How well do first-principles methods describe K2LiGaAs2 (Cmce)?

Volume: lab: 24.63 Å³/atom (diffraction) | calculated: r²SCAN 24.73 Å³/atom; r2SCAN+rVV10+SOC 24.27 Å³/atom; PBEsol 24.27 Å³/atom; HSE06 24.93 Å³/atom; r2SCAN+rVV10 24.24 Å³/atom; MACE-MPA-0 (machine-learned potential) 25.37 Å³/atom